First-principles data

Compound  Symmetry  System  lab value  Functional  Remark  Result
In<sub>2</sub>AlAs<sub>2</sub>P  Cm  -  -  r²SCAN  -  mean electron effective mass 0.08 m_e
AgIn2AsS2  I-4m2  -  -  r²SCAN  -  volume 25.9 Å³/atom
beryllium telluride (BeTe)  Fm-3m  -  -  GFN1-xTB (tight binding)  -  energy relative to the zinc blende structure 719.2 meV/atom
Sn<sub>5</sub>GeSi<sub>3</sub>C  Cm  -  -  HISS  -  volume 24.3 Å³/atom
Mg<sub>3</sub>La  Pm-3m  -  -  GGA-PBEsol  -  density of states within about 0.2 eV of the Fermi level 1.159 states/eV per atom; mean Fermi velocity 3.118 10⁵ m/s; Drude plasma energy (mean over directions) 3.768 eV; resistivity times mean free path, ρλ (mean over directions) 13.72 10⁻¹⁶ Ω m²
Sc<sub>5</sub>Nb<sub>2</sub>O<sub>12</sub>  C2/m  on the lattice of La5Nb2O12  -  GGA-PBEsol  -  lowest optical phonon at the zone centre (negative if imaginary) -95.80 cm⁻¹
ordered Mg<sub>0.2</sub>Cd<sub>0.8</sub>Te  I-4m2  -3% biaxial strain in the (001) plane  -  PET-OMat-S (machine-learned potential)  without LO-TO splitting  highest zone-center phonon frequency 272 cm-1
Y<sub>6</sub>In<sub>2</sub>O  Fm-3m  -  -  PET-OMAD-S (machine-learned potential)  -  volume 24.4 Å³/atom
Ti2N  R-3m  -  Ti2N (I41/amd): volume 12.58 Å³/atom (diffraction)  LDA  -  volume 11.9 Å³/atom
barium zirconium trisulfide (BaZrS<sub>3</sub>)  Cmmm  -  BaZrS3 (distorted perovskite, Pnma): band gap 1.81 eV (ceramic, 300 K, photoluminescence)  LDA  -  theoretical band gap 0.49 eV
BaGa<sub>3</sub>Al  I4mm  -  -  GGA-PBEsol  -  phonon-limited resistivity at 300 K 21.5 μΩ cm
K<sub>2</sub>Mg<sub>3</sub>GeP<sub>4</sub>  C222  -  -  evGW@r2SCAN  -  theoretical band gap 2.27 eV
Ti<sub>3</sub>Ir<sub>2</sub>PtAl<sub>3</sub>  P-62m  -  -  LDA  -  formation energy -0.90 eV/atom
WPd3  I4/mmm  -  -  PET-OMAD-S (machine-learned potential)  without LO-TO splitting  highest zone-center phonon frequency 214 cm-1
wolframite-type indium orthovanadate  -  -  InVO4 (Cmcm): highest zone-centre phonon 918 cm⁻¹ (Raman)  r²SCAN  without LO-TO splitting  highest zone-center phonon frequency 827 cm-1
K<sub>2</sub>MoOF<sub>5</sub>  I4mm  -  -  BEEF-vdW  -  lowest optical phonon at the zone centre (negative if imaginary) -49.35 cm⁻¹
CdMg<sub>2</sub>STe<sub>2</sub>  C222  -  -  r²SCAN  -  formation energy -0.92 eV/atom
orthorhombic Ba₄AsBr₄Cl  Immm  -  -  GGA-PBEsol  -  volume 37.8 Å³/atom
ZrRuFeSn  F-43m  +1.6% uniaxial strain along [110]  -  r2SCAN+rVV10  -  theoretical band gap 0.16 eV
Sc2InN3  P-3m1  -3.6% biaxial strain in the (0001) plane  -  PBE0  -  theoretical smallest direct gap 3.736 eV
zinc-blende aluminum monophosphide  -  +1.5% biaxial strain in the (111) plane  unstrained AlP (F-43m): refractive index 3.027 (at 506 nm, at the band gap energy)  HSE06+BSE  -  refractive index at 589 nm with excitons 3.164
ordered W<sub>0.25</sub>Mo<sub>0.75</sub>S<sub>2</sub>  P-6m2  -  -  rVV10  -  formation energy -0.95 eV/atom
Ta<sub>2</sub>Hf<sub>2</sub>GeSi  P4mm  -  -  HSE  -  theoretical band gap 0.00 eV
YAgPb<sub>2</sub>S<sub>4</sub>  P2/m  -  -  GGA-PBEsol  doubtful  mean electronic relative permittivity 11.60; long-wavelength refractive index (mean over directions) 3.405